DFT results

vanadyl phosphate (VO(PO4)) in C2/c | HSE06 | theoretical smallest valence-to-conduction band separation at the same k-point 2.39 eV | theoretical band gap in the presence of spin-orbit coupling 2.36 eV
AmGe2VO7 in C2 | HSE06 | theoretical smallest valence-to-conduction band separation at the same k-point 2.91 eV
strontium tantalum oxynitride (SrTaO2N) in Pmc21 | HSE06 | theoretical smallest valence-to-conduction band separation at the same k-point 2.32 eV | theoretical band gap in the presence of spin-orbit coupling 2.24 eV | theoretical direct band gap with SOC 2.27 eV [measured: SrTaO2N (perovskite, I4/mcm): optical gap = 2.1 eV (powder, from absorption onset wavelength, diffuse reflectance); SrTaO2N (tetragonal perovskite, I4/mcm): band gap = 2.1 eV (powder, diffuse reflectance)]
C10H10Br2Cu2N2 in P-1 | HSE06 | theoretical smallest valence-to-conduction band separation at the same k-point 2.05 eV | theoretical band gap in the presence of spin-orbit coupling 2.02 eV
Th2PuO6 in P-3m1 | r²SCAN+U | theoretical smallest valence-to-conduction band separation at the same k-point 2.17 eV | theoretical band gap in the presence of spin-orbit coupling 1.86 eV
Ag2SiSe3 in Cmc21 | HSE06 | theoretical smallest valence-to-conduction band separation at the same k-point 1.80 eV | theoretical band gap in the presence of spin-orbit coupling 1.47 eV
Cs2LiBiCl6 in Fm-3m | HSE06 | theoretical smallest valence-to-conduction band separation at the same k-point 4.92 eV | theoretical band gap in the presence of spin-orbit coupling 3.37 eV | theoretical direct band gap with SOC 3.87 eV
CoMnGaSe4 in P4122 | HSE06 | theoretical smallest valence-to-conduction band separation at the same k-point 0.26 eV